DFT results

| Compound | Symmetry | System | Functional | Remark | Result | measured |
|---|---|---|---|---|---|---|
| LiBeP | P4/nmm | - | r2SCAN | - | calculated least direct gap 1.97 eV | - |
| Hf₂TiO₆ | C2/c | - | PBE | - | energy of formation -3.26 eV/atom | - |
| LiNi(SeO₄)₂ | P1̄ | - | r2SCAN | - | volume 11.5 Å³/atom | - |
| BeV2O6 | Ama2 | - | r2SCAN+U | - | energy of formation -2.40 eV/atom | - |
| KSnP | P6₃mc | - | PBE | - | net moment 0.00 μB/atom | - |
| Zr₂TcFe | Fm3̄m | - | r2SCAN | - | energy of formation -0.20 eV/atom | - |
| quadruple perovskite CaCu₃Mn₄O₁₂ | Im3̄ | - | PBE | - | volume 9.5 Å³/atom | volume = 9.49 Å³/atom (diffraction) |
| LiVTc₂O₆ | R3 | - | r2SCAN+U | - | energy of formation -2.03 eV/atom | - |
| tetragonal lanthanum oxyfluoride | P4/nmm | - | HSE06 | - | calculated band gap 6.41 eV | - |
| ZrVW | Cmcm | - | PBE | - | volume 17.6 Å³/atom | - |
| Pb3(AsO4)2 | Cm | - | PBE | - | net moment 0.00 μB/atom | - |
| InRhO₂(OH)₂ | R3m | - | r2SCAN | - | energy of formation -1.24 eV/atom | - |
| K4Cu4AlF15 | Pm | - | HSE06 | - | calculated band gap 4.61 eV | - |
| ZrNi₃B₂ | P6/mmm | - | r2SCAN | - | energy of formation -0.47 eV/atom | - |
| KHTeO₄ | C2/c | - | r2SCAN | - | density 3.97 g/cm³; cohesive energy 3.75 eV/atom | - |
| LiLa2NiO6 | R-3 | species: Li | r2SCAN | - | energy given off on taking up solid Li 3.21 eV per Li atom; mass that the first step takes up as Li 1.1 % | - |
| BaHAt | R3̄m | - | G0W0 with spin-orbit coupling | - | calculated band gap 3.51 eV | - |
| Eu₂Pd₂Cd | Immm | - | r2SCAN | - | largest atomic moment 6.84 μB; magnetisation 1.41 T; size of the spin polarisation at Fermi level 41 %; lead of parallel spins over the best other order 21 meV per magnetic atom | - |
| Ba₂ZnB₆O₁₂ | R3̄ | - | G0W0 with the Bethe-Salpeter equation (from r2SCAN) | estimated for the indirect exciton, with the direct one at 7.22 eV | calculated optical gap by G0W0 and the Bethe-Salpeter equation 6.64 eV | - |
| K₄NiPd₃F₁₂ | Im3̄m | - | r2SCAN+U | - | density 4.24 g/cm³ | - |
| GeVO₃ | R3̄ | - | r2SCAN+U | - | calculated band gap 1.69 eV | - |
| CsBiO₂ | Pbcm | - | r2SCAN+rVV10 | - | net moment 0.00 μB/atom | - |
| LaLu₂BiO₆ | Pmn2₁ | - | PBE | - | net moment 0.00 μB/atom | - |
| Na₆MgO₄ | P6₃mc | - | HSE06 | - | calculated band gap 3.75 eV | - |
| VMoO5 | P4/nmm | - | PBE | - | net moment 0.00 μB/atom | - |
| Ti₂Cu₅In | P4/mmm | - | r2SCAN | - | shear modulus 34 GPa; Young's modulus 95 GPa | - |
| SmZn₄ | C2/m | - | PBE | - | bulk modulus 72 GPa | - |
| Li₂Mn₃B₂O₇ | Cc | - | r2SCAN | - | largest atomic moment 3.93 μB; magnetisation 0.00 T; lead of parallel spins over the best other order -159 meV per magnetic atom | - |
| Co₅O₈ | R3̄m | - | r2SCAN+U | - | net moment 0.00 μB/atom | - |
| Cs₂Sn₂S₃ | I4̄ | - | r2SCAN | - | calculated least direct gap 2.36 eV | - |
| Tl2CdF4 | Pbam | - | r2SCAN | - | energy of formation -2.13 eV/atom | - |
| AlMoO₄(IO₃) | P3 | - | r2SCAN+D4 | - | energy of formation -1.75 eV/atom | - |